Calculated properties

vdW-DF3-opt2 run on ThTe2I2 in P-1, No. 2 finished: formation energy per atom = -1.0 eV per atom
DFT-r2SCAN run on KB5C in Pm, No. 6 finished: total (electronic + ionic) dielectric constant = 7
DFT-r2SCAN run on Pt-Cd compound PtCd3 in P4/mmm, No. 123 finished: computed band gap = 0.0 eV
DFT-PBEsol run on Ti-Ga-Al compound TiGaAl2 in I4/mmm, No. 139 finished: electron-phonon resistivity at room temperature along the direction of highest conductivity = 9.73 micro-ohm cm, ratio of the largest to the smallest principal resistivity = 1.15, 300 K nanowire resistivity for a square cross section 8 nm on a side = 29.0 micro-ohm cm, weight resistivity due to phonon scattering (T = 300 K) = 46.4 μΩ cm g/cm³
DFT-r2SCAN run on Ba2TiNbO6 in Fm-3m finished: volume = 13 A^3/atom
RPBE against the same structure run on platinum zinc silicide (PtZnSi) in F-43m, No. 216, compare: structure finished: relative energy ΔE_RPBE with respect to the trial's reported lower-energy structure = 58 meV/atom
DFT-r2SCAN run on Y-Au compound YAu9 in P4/m, No. 83 finished: width of the photon-energy interval showing hyperbolic behaviour = 0.00 eV, C* = 9, L* = 82, a* = 3, b* color value (+ yellow, − blue) = 9, lowest plasma energy Ep over electric-field directions = 5.23 eV
DFT-r2SCAN run on Ba2PaSbO6 in R3, No. 146 finished: formation energy per atom = -2.9 eV per atom
DFT-r2SCAN run on Ni3Zn2Si4 in P-3m1 finished: fraction of incident solar radiation absorbed by a flat surface = 32 %, plasmonic quality factor −ε1/ε2 at 633 nm = 0.62, R at 633 nm = 52 %, visible light transmission (VLT) at 10 nm film thickness = 46 %, reflectance contrast between polarisations at 633 nm = 6 points, ratio of the second-largest to the largest principal plasma energy = 1
DFT-r2SCAN run on GdOsH4 in C2221 finished: formation energy per atom = -0.4 eV per atom
DFT-r2SCAN run on WO3 in Fd-3m finished: density = 5.73 g/cm^3, energy relative to the most stable decomposition products = 50 meV/atom, cohesion energy = 6.39 eV per atom [observed: WO3 (P21/c): density 7.16 g/cm³ (crystalline, approximate), cohesive energy 2439.8 kJ/mol (atomisation enthalpy at 298 K)]
DFT-r2SCAN run on calcium zinc oxide (CaZn4O5) in I-4, No. 82 finished: highest hole effective mass in any crystal direction = 2.69 m0, VB1–VB2 splitting at the VBM = 0.00 eV, minimum energy separation to the next conduction band for states near the CBM = 4.15 eV, minimum splitting between the top two valence bands near the VBM = 0.00 eV
DFT-r2SCAN run on Zr-Ni-Be compound ZrNiBe in P63/mmc, No. 194 finished: volume = 14 A^3/atom
r2SCAN+rVV10 run on Cu-Al compound Cu2Al3 in P-3m1, No. 164 finished: density = 4.79 g/cm^3, energy relative to the most stable decomposition products = 28 meV/atom, cohesion energy = 4.08 eV per atom, N(EF) = 0.19 per eV per atom
a learned potential, on a structure that the potential relaxed and DFT didn't run on Cu3BeP2 in P-4m2 finished: equilibrium volume V0 from ML force field relaxation only (no DFT relaxation) = 13.12 A^3/atom, formation energy from a machine-learning potential on its own relaxed structure without DFT relaxation = -0.112 eV per atom, MLP-predicted formation energy with respect to competing phases for a structure relaxed by the MLP only, without DFT = 98 meV/atom
DFT-r2SCAN run on CsLa2CuTeSe3 in Cmcm finished: formation energy per atom = -1.8 eV per atom
r2SCAN+rVV10 run on BeCdSi2As4 in I-4 finished: total (electronic + ionic) dielectric constant = 12
DFT-r2SCAN run on calcium gallium tantalum oxide (Ca2GaTaO6) in P21/c, No. 14 finished: formation energy per atom = -3.0 eV per atom
r2SCAN+rVV10 run on MnTlAs in P4/nmm finished: density = 7.83 g/cm^3, cohesion energy = 3.25 eV per atom, N(EF) = 0.127 per eV per atom
DFT-r2SCAN run on CaB8O6 in R-3m finished: formation energy per atom = -1.7 eV per atom
r2SCAN+rVV10 run on NaPb2SbTe4 in C2/m finished: volume = 33 A^3/atom
G0W0 with spin-orbit coupling run on Lu4Nb3VO16 in P2 finished: computed band gap = 4.2 eV
r2SCAN+rVV10 run on SnClF in P4/nmm, No. 129 finished: net magnetic moment μ = 0.0 μB/atom
HSE06+D3 run on lithium zinc arsenide (LiZnAs) in Pnma, No. 62 finished: formation energy per atom = -0.6 eV per atom
DFT-HSE06 run on lithium tungsten oxide (Li4WO5) in P-1, No. 2 finished: computed minimum vertical gap between the valence and conduction bands = 5.11 eV, computed band-gap energy (incl. SOC) = 5.02 eV [observed: band gap 4.12 eV (powder, UV-Vis diffuse reflectance)]
DFT-r2SCAN run on sodium tantalum niobium oxide (Na2TaNbO6) in R-3, No. 148 finished: net magnetic moment μ = 0.0 μB/atom
PBE0 run on sodium hafnium fluoride (Na2HfF6) in P-31m, No. 162 finished: computed minimum vertical gap between the valence and conduction bands = 10.39 eV, density = 4.42 g/cm^3
DFT-r2SCAN run on lead iodide (PbI2) in Pnma, No. 62 finished: high-frequency dielectric constant = 6.85 [observed: PbI2 (P-3m1): electronic permittivity 6.1 (in the basal plane, infrared reflectivity)]
DFT-PBEsol run on beryllium aluminum sulfide (Be2Al2S5) in C2, No. 5 finished: formation energy per atom = -1.1 eV per atom
DFT-PBEsol run on alpha-GaPO4 in P3121, No. 152 finished: volume = 13 A^3/atom [observed: volume 12.60 Å³/atom (173 K, diffraction)]
DFT-r2SCAN run on HfSiAs in P4/nmm, No. 129 finished: net magnetic moment μ = 0.0 μB/atom
r2SCAN+rVV10 run on strontium tin chloride (SrSn2Cl6) in P-62m, No. 189 finished: volume = 24 A^3/atom